[GLLB-SC] monoclinic Cd3ZnTe4 (Cm, No. 8): computed bandgap = 1.53 eV
[optB88-vdW] trigonal WNbS2Se2 (P3m1, No. 156), substitutional N on the Se site (N_Se) (next to 3 Nb), 1-in-8 replacement: substitution energy = 0.56 eV
[PBE] hexagonal Ag3In(11-20) surface (P-6m2, No. 187), film 4.6 angstroms in thickness: E_surf = 0.65 J/m^2
[PBE] trigonal Al2NP(11-20) surface (P3m1, No. 156), film 3.5 angstroms in thickness: IP = 5.70 eV
[PET-OMat-S (machine-learned potential)] Pt3S2Se4 (C2/m), neutral Se-on-S antisite, 27-atom cell, from the pure elements (remark: doubtful: it includes the strain energy of another functional's geometry): defect formation enthalpy ΔHf = 0.00 eV
[PBEsol] rhombohedral Cd2SSe(11-20) surface (R-3m, No. 166), film 5.9 angstroms in thickness: E_surf = 0.74 J/m^2
[LDA] B20 RhSn(001) surface, film 5.1 angstroms in thickness: E_surf = 1.27 J/m^2
[PBE+D3(BJ)] InGaSe2 (R3m), Hg substituting for Ga, 1 in 7: a-axis lattice constant = 3.933 Å, c-axis lattice parameter = 24.00 Å, doped-site bond distance d_avg, averaged over the 4 nearest neighbours = 2.725 Å, lattice volume change on a per-atom basis = 0.514 %
[PBE] w-BN (P63mc), (10-10) surface, 13.3 Å film: electron affinity = 2.60 eV; vs experiment: BN (cubic, F-43m): electron affinity -0.3 eV
[PBEsol] Ru2GeSi (P21), (100) surface, 9.5 Å film: work function φ = 4.67 eV
[r²SCAN+D4] Al2SeS (P-6m2), P substituting for Se, under -2.25% of biaxial strain in the (0001) plane, 1 in 8 (remark: doubtful: this method may have relaxed the cell to another structure than the given one): net μ_spin per cell = 0.994 μB, max. atomic spin moment ms = 0.241 μB
[PBEsol] HfVO4 (Cmmm), neutral V vacancy, 24-atom cell: average nearest-neighbor outward relaxation at the defect site = 0.194 Å, largest displacement magnitude among host-lattice atoms = 0.336 Å
[LDA] CdI2-type HfSe2, two-dimensional crystal, 2L: cleavage energy = 0.23 J/m^2
[optB88-vdW] orthorhombic Ti2MoSi6 (C222, No. 21), neutral interstitial O atom (O_i), 36-atom supercell: average DOS within approximately ±0.4 eV of the Fermi level = 0.318 states/eV per atom
[PBEsol] cubic ZnCdAl4O8 (F-43m, No. 216): bulk modulus B0 = 193 GPa
[MACE-MPA-0 (machine-learned potential)] monoclinic TaWGe2Si2 (C2/m, No. 12): heat of formation = -0.19 eV/atom
[revTPSS] Ta2NbSi6 (C222) (remark: doubtful: it includes the strain energy of another functional's geometry): heat of formation = -0.65 eV/atom
[PBE] GeSSe, two-dimensional crystal: a-axis lattice constant = 3.541 Å, vertical distance between the top and bottom atoms = 2.906 Å
[LDA] BiSbSe2Te, sheet: electron affinity = 4.83 eV
[PBE0@PBE] hexagonal MgTe (P6_3mc, No. 186): computed direct band gap = 3.798 eV; vs experiment: MgTe (F-43m): band gap 3.5 eV (quoted in the Experimental column of Table 1)
[r2SCAN] L10 FePd(110) surface (P4/mmm, No. 123), film 9.4 angstroms in thickness: total magnetic moment per atom = 1.79 μB/atom
[PET-OMAD-S (machine-learned potential)] TiTaGe2Si2 (C2), (100) surface, 4.3 Å film: E_surf = 1.53 J/m^2
[LDA] orthorhombic Ru5Si3(100) surface (Pbam, No. 55), film 7.8 angstroms in thickness: work function φ = 4.74 eV
[PW91] Sn2SiGeSe8, two-dimensional crystal: IP = 5.80 eV
[PBEsol] tetragonal SrNi2Ge2(101) surface (I4/mmm, No. 139), film 3.8 angstroms in thickness: work function φ = 4.54 eV
[PBEsol] GeSiO4 (Cmmm), neutral Ge-on-Si antisite, 48-atom cell: average nearest-neighbor outward relaxation at the defect site = 0.073 Å, largest displacement magnitude among host-lattice atoms = 0.080 Å
[MACE-MPA-0+D3(BJ) (machine-learned potential)] monoclinic LaLuY2O6 (Cm, No. 8): GH = 46.75 GPa, Young's modulus (Voigt–Reuss–Hill average) = 125.5 GPa, highest Γ-point phonon frequency of the simulation cell = 577.6 cm^-1, Poisson's ratio (Hill) = 0.342, polycrystalline longitudinal sound velocity = 5.280 km s⁻¹, transverse elastic wave velocity in the polycrystal = 2.587 km s⁻¹
[PBEsol] SiWO4 (Cmmm), (100) surface, 9.5 Å film: E_surf = 1.73 J/m^2
[PBE] triclinic Ga4AlP2Sb3 (P1, No. 1): a-axis lattice constant = 4.193 Å, lattice constant b = 7.233 Å, c-axis lattice parameter = 9.372 Å, crystallographic density Dx = 4.690 g/cc, mean NN distance = 2.508 Å, average nearest-neighbor distance around P (CN = 4) = 2.444 Å
[PBEsol] tetragonal Al (I4/mmm, No. 139) (remark: doubtful: the k-mesh, or the interpolation on it, may be too coarse): a-axis lattice constant = 2.827 Å, c-axis lattice parameter = 4.057 Å, mean NN distance = 2.827 Å
[PBE] Bi2Sb2S3Te3, substitutional Ti on the Sb site (Ti_Sb) (6-fold site) in a sheet, 1-in-4 replacement: max. atomic spin moment ms = 0.620 μB
[LDA] orthorhombic GaAlPAs (Pmm2, No. 25), neutral Ga on the As site (Ga_As), 32-atom supercell: computed occupied-unoccupied gap = 0.000 eV